Simulation summary

Calculations on NbPt7 (Fm-3m, no. 225) with GFN1-xTB (tight binding) yield a polycrystalline longitudinal sound velocity of 3.349 km s⁻¹, an isotropic aggregate VS of 0.979 km s⁻¹ and a Debye temperature from elastic wave velocities of 129.0 K.

Calculations on Be4FeGe (F-43m) (on the lattice of Be4FeSi) with r²SCAN yield a polycrystalline longitudinal sound velocity of 8.472 km s⁻¹, an isotropic aggregate VS of 5.054 km s⁻¹ and a Debye temperature from elastic wave velocities of 826.6 K.

With PBEsol, we obtain for Fe7Mn (Pmmm, no. 47) a polycrystalline longitudinal sound velocity of 6.648 km s⁻¹, an isotropic aggregate VS of 3.583 km s⁻¹ and a Debye temperature from elastic wave velocities of 539.0 K.

Calculations on SrMg2La (Fm-3m, no. 225) with PET-OMat-S (machine-learned potential) yield a polycrystalline longitudinal sound velocity of 3.659 km s⁻¹, an isotropic aggregate VS of 2.091 km s⁻¹ and a Debye temperature from elastic wave velocities of 214.2 K.

With PET-MAD-S 1.6 (machine-learned potential), we obtain for LiYCu4 (F-43m) a polycrystalline longitudinal sound velocity of 4.528 km s⁻¹, an isotropic aggregate VS of 2.246 km s⁻¹ and a Debye temperature from elastic wave velocities of 306.1 K.

With PET-MAD-S 1.6 (machine-learned potential), we obtain for PdTe2 (Pa-3) a polycrystalline longitudinal sound velocity of 3.317 km s⁻¹, an isotropic aggregate VS of 1.404 km s⁻¹ and a Debye temperature from elastic wave velocities of 161.0 K. When PdTe2 (trigonal CdI2 type, P-3m1) is measured, the Debye temperature is 202 K (single crystal, calorimetric, thermal relaxation calorimetry).

With CHGNet 0.3.0 (machine-learned potential), we obtain for spinel CdGa2O4 (Fd-3m, no. 227) (at a pressure of 4 GPa) a polycrystalline longitudinal sound velocity of 5.782 km s⁻¹, an isotropic aggregate VS of 2.315 km s⁻¹ and a Debye temperature from elastic wave velocities of 344.4 K.

With PET-OMat-S (machine-learned potential), we obtain for BaCrSe3 (Pm-3m, no. 221) (remark: not the ground state) a polycrystalline longitudinal sound velocity of 3.320 km s⁻¹, an isotropic aggregate VS of 1.320 km s⁻¹ and a Debye temperature from elastic wave velocities of 151.5 K.

Calculations on Ca2ZnGe (Fm-3m, no. 225) (same cell size and shape as Ca2ZnSn) with r²SCAN yield a polycrystalline longitudinal sound velocity of 4.258 km s⁻¹, an isotropic aggregate VS of 2.756 km s⁻¹ and a Debye temperature from elastic wave velocities of 301.6 K.

With r²SCAN, we obtain for Co2NiGa (P4/mmm, no. 123) (same cell size and shape as Pt2NiGa) a polycrystalline longitudinal sound velocity of 4.045 km s⁻¹, an isotropic aggregate VS of 2.385 km s⁻¹ and a Debye temperature from elastic wave velocities of 328.3 K.

Calculations on In4AlP2Sb3 (Imm2, no. 44) with r²SCAN yield a polycrystalline longitudinal sound velocity of 4.257 km s⁻¹, an isotropic aggregate VS of 2.344 km s⁻¹ and a Debye temperature from elastic wave velocities of 250.6 K.

Calculations on cubic BaZrO3 (Pm-3m, no. 221) with SevenNet-l3i5 (machine-learned potential) yield a polycrystalline longitudinal sound velocity of 6.690 km s⁻¹, an isotropic aggregate VS of 3.853 km s⁻¹ and a Debye temperature from elastic wave velocities of 511.8 K. Experimentally, it has a Debye temperature of 544 K (from elastic constants, ultrasonic pulse echo).

With PET-OMat-S (machine-learned potential), we obtain for Fe7InN2 (Fm-3m, no. 225) a polycrystalline longitudinal sound velocity of 5.729 km s⁻¹, an isotropic aggregate VS of 2.746 km s⁻¹ and a Debye temperature from elastic wave velocities of 409.4 K.

With SevenNet-l3i5 (machine-learned potential), we obtain for Fe8Co4PbGe3 (P-43m, no. 215) a polycrystalline longitudinal sound velocity of 4.168 km s⁻¹, an isotropic aggregate VS of 1.743 km s⁻¹ and a Debye temperature from elastic wave velocities of 253.3 K.

With PBEsol, we obtain for TiMnIrGe (F-43m, no. 216) a polycrystalline longitudinal sound velocity of 5.768 km s⁻¹, an isotropic aggregate VS of 3.042 km s⁻¹ and a Debye temperature from elastic wave velocities of 429.6 K.

Calculations on Ni2GaSnAl (P21/m, no. 11) with PBEsol yield a polycrystalline longitudinal sound velocity of 5.383 km s⁻¹, an isotropic aggregate VS of 2.941 km s⁻¹ and a Debye temperature from elastic wave velocities of 397.4 K.

Calculations on TaRuCu4 (F-43m) with SevenNet-0 (machine-learned potential) yield a polycrystalline longitudinal sound velocity of 4.282 km s⁻¹, an isotropic aggregate VS of 1.532 km s⁻¹ and a Debye temperature from elastic wave velocities of 221.2 K.

With PET-OMat-S (machine-learned potential), we obtain for ZnIn2 (Fm-3m, no. 225) a polycrystalline longitudinal sound velocity of 2.601 km s⁻¹, an isotropic aggregate VS of 0.961 km s⁻¹ and a Debye temperature from elastic wave velocities of 111.5 K.

With r²SCAN, we obtain for TaRuFeIn (F-43m, no. 216) a polycrystalline longitudinal sound velocity of 5.565 km s⁻¹, an isotropic aggregate VS of 3.090 km s⁻¹ and a Debye temperature from elastic wave velocities of 415.2 K.

Calculations on TiCo2Ga (Fm-3m) with PET-OMat-S (machine-learned potential) yield a polycrystalline longitudinal sound velocity of 5.972 km s⁻¹, an isotropic aggregate VS of 3.178 km s⁻¹ and a Debye temperature from elastic wave velocities of 457.4 K.

With MACE-MPA-0 (machine-learned potential), we obtain for Al5PAs3Sb (C2, no. 5) (C2 ordering, 50% unlike pairs) a polycrystalline longitudinal sound velocity of 5.862 km s⁻¹, an isotropic aggregate VS of 3.096 km s⁻¹ and a Debye temperature from elastic wave velocities of 358.1 K.

With PBEsol, we obtain for MnH2 (Fm-3m) a polycrystalline longitudinal sound velocity of 6.235 km s⁻¹, an isotropic aggregate VS of 3.184 km s⁻¹ and a Debye temperature from elastic wave velocities of 593.9 K.

With PET-OMat-S (machine-learned potential), we obtain for Pd2Si (Fm-3m) a polycrystalline longitudinal sound velocity of 4.894 km s⁻¹, an isotropic aggregate VS of 2.037 km s⁻¹ and a Debye temperature from elastic wave velocities of 274.3 K. Measurements on Pd2Si (P-62m) find a Debye temperature of 337 K (calorimetric, low-temperature specific heat).

With r²SCAN, we obtain for Co3Si (Cmcm, no. 63) a polycrystalline longitudinal sound velocity of 6.814 km s⁻¹, an isotropic aggregate VS of 3.700 km s⁻¹ and a Debye temperature from elastic wave velocities of 561.5 K.

Calculations on SrCaNI (P-6m2, no. 187) with PBEsol yield a polycrystalline longitudinal sound velocity of 4.458 km s⁻¹, an isotropic aggregate VS of 2.578 km s⁻¹ and a Debye temperature from elastic wave velocities of 295.1 K.

Calculations on CuNi3S4 (P-43m, no. 215) with PET-OMat-S (machine-learned potential) yield a polycrystalline longitudinal sound velocity of 3.766 km s⁻¹, an isotropic aggregate VS of 2.036 km s⁻¹ and a Debye temperature from elastic wave velocities of 267.1 K.

With PET-OMat-S (machine-learned potential), we obtain for BaPtSn (P213) a polycrystalline longitudinal sound velocity of 3.003 km s⁻¹, an isotropic aggregate VS of 1.333 km s⁻¹ and a Debye temperature from elastic wave velocities of 141.9 K.

Calculations on PtTi (P213, no. 198) with r²SCAN yield a polycrystalline longitudinal sound velocity of 3.791 km s⁻¹, an isotropic aggregate VS of 0.752 km s⁻¹ and a Debye temperature from elastic wave velocities of 101.3 K.

Calculations on Ni7Cd (Fm-3m) (on the lattice of Ni7Zn) with r²SCAN (remark: doubtful) yield a polycrystalline longitudinal sound velocity of 6.332 km s⁻¹, an isotropic aggregate VS of 3.215 km s⁻¹ and a Debye temperature from elastic wave velocities of 486.0 K.

With PBEsol, we obtain for Ta3Ni (Pm-3n, no. 223) a polycrystalline longitudinal sound velocity of 4.766 km s⁻¹, an isotropic aggregate VS of 2.553 km s⁻¹ and a Debye temperature from elastic wave velocities of 336.9 K.

Calculations on RhCu7 (Fm-3m, no. 225) with PET-OMat-S (machine-learned potential) yield a polycrystalline longitudinal sound velocity of 4.919 km s⁻¹, an isotropic aggregate VS of 2.384 km s⁻¹ and a Debye temperature from elastic wave velocities of 346.4 K.

With PET-MAD-S 1.6 (machine-learned potential), we obtain for Mg2Pd6B (Fm-3m, no. 225) a polycrystalline longitudinal sound velocity of 4.846 km s⁻¹, an isotropic aggregate VS of 2.491 km s⁻¹ and a Debye temperature from elastic wave velocities of 339.7 K.